When a neutral S-on-Se antisite (site 1 of 2) in Zn5S3Se2 (Cm) (calculated in a cell of 30 atoms) is calculated with HSE06@PBE, the computed largest eigenvalue gap in the neighborhood of the Fermi level is 2.399 eV and the computed energy of the lowest unoccupied state relative to the highest occupied state is 2.399 eV.
When a neutral Pb vacancy in rock-salt PbSe (Fm-3m) (32-atom cell) is calculated with r2SCAN meta-GGA, the computed largest eigenvalue gap in the neighborhood of the Fermi level is 0.697 eV and the computed energy of the lowest unoccupied state relative to the highest occupied state is 0.000 eV. When undoped PbSe (Fm-3m) is measured, the band gap is 0.26 eV (295 K, optical absorption edge).
When SnPt3S4Se4 (P2/m) is calculated with HSEsol, the computed largest eigenvalue gap in the neighborhood of the Fermi level is 0.622 eV and the computed energy of the lowest unoccupied state relative to the highest occupied state is 0.622 eV.
We ran DFT (PBEsol) on a neutral vacancy on the Cd sublattice in a sheet of CdCl2 (36-atom simulation cell, biaxially strained in-plane by +0.8%) and found that its computed largest eigenvalue gap in the neighborhood of the Fermi level is 3.982 eV and its computed energy of the lowest unoccupied state relative to the highest occupied state is 0.000 eV.
We ran r2SCAN meta-GGA on a neutral Ca vacancy in SrCaF4 (P4/mmm) (48-atom cell) and found that its computed largest eigenvalue gap in the neighborhood of the Fermi level is 7.611 eV and its computed energy of the lowest unoccupied state relative to the highest occupied state is 0.000 eV.
When CaB6 (Pm-3m) is calculated with HSE06 hybrid DFT (remark: doubtful), the computed largest eigenvalue gap in the neighborhood of the Fermi level is 0.353 eV and the computed energy of the lowest unoccupied state relative to the highest occupied state is 0.353 eV. In the lab, it shows a band gap of 1.0 eV (at X point, approximate, ARPES).
We ran PBE+rVV10L on a neutral In-on-Sc antisite in InScO3 (P63/mmc) (calculated in a cell of 30 atoms) and found that its computed largest eigenvalue gap in the neighborhood of the Fermi level is 2.048 eV and its computed energy of the lowest unoccupied state relative to the highest occupied state is 2.048 eV.
We ran HSE06 hybrid DFT on Mg2ZnO3 (P-3m1) and found that its computed largest eigenvalue gap in the neighborhood of the Fermi level is 4.928 eV and its computed energy of the lowest unoccupied state relative to the highest occupied state is 4.928 eV.
We ran PBE0@PBE on C (Fd-3m) and found that its computed largest eigenvalue gap in the neighborhood of the Fermi level is 5.894 eV and its computed energy of the lowest unoccupied state relative to the highest occupied state is 5.894 eV. Experiment gives it a band gap of 5.5 eV (diamond).
We ran TPSS on Ge3Si5 (Pm) and found that its computed largest eigenvalue gap in the neighborhood of the Fermi level is 0.481 eV and its computed energy of the lowest unoccupied state relative to the highest occupied state is 0.481 eV.
When a neutral H interstitial defect in wurtzite GaP (P63mc) (calculated in a cell of 36 atoms) is calculated with revPBE+D3(BJ), the computed largest eigenvalue gap in the neighborhood of the Fermi level is 1.122 eV and the computed energy of the lowest unoccupied state relative to the highest occupied state is 0.000 eV. In experiments on GaP (P63mc), the band gap is 2.19 eV (nanostructure, film, 10 K, photoluminescence excitation).
When a S-on-N substitution (next to 2 Al and 2 Ga) in GaAl2N3 (P2) (substitution level 1/12) is calculated with r2SCAN meta-GGA, the computed largest eigenvalue gap in the neighborhood of the Fermi level is 2.918 eV and the computed energy of the lowest unoccupied state relative to the highest occupied state is 0.000 eV. Experiment gives GaAl2N3 (alloy, P63mc) a band gap of 4.87 eV (film, optical transmittance and reflectance).
We ran DFT-LDA on Sn substituting for Bi (site 1 of 2) in GeBi2Te4 (R3m) (under -1.5% of biaxial strain in the (0001) plane (on the ordered crystal's own axes), 1 in 8) (remark: doubtful: the k-points may have missed a band edge, or a crossing of bands) and found that its computed largest eigenvalue gap in the neighborhood of the Fermi level is 0.352 eV. Experiment gives undoped GeBi2Te4 (trigonal, R-3m) a band gap of 0.19 eV.
When an Al-on-Si substitution (site 2 of 2) in SnGeSi2O8 (P1) (substitution level 1/4) is calculated with DFT (PBEsol), the computed largest eigenvalue gap in the neighborhood of the Fermi level is 3.002 eV and the computed energy of the lowest unoccupied state relative to the highest occupied state is 0.035 eV.
We ran PBE0@PBE on CdZnSSe (R3m) and found that its computed largest eigenvalue gap in the neighborhood of the Fermi level is 2.967 eV and its computed energy of the lowest unoccupied state relative to the highest occupied state is 2.967 eV. Experimentally, Cd0.5Zn0.5S0.5Se0.5 (wurtzite, P63mc) has a band gap of 2.43 eV (film, 300 K, optical transmission).
When an Y-on-Ba substitution in BaAuAs (P63/mmc) (substitution level 1/8) is calculated with DFT-LDA, the computed largest eigenvalue gap in the neighborhood of the Fermi level is 0.218 eV and the computed energy of the lowest unoccupied state relative to the highest occupied state is 0.000 eV.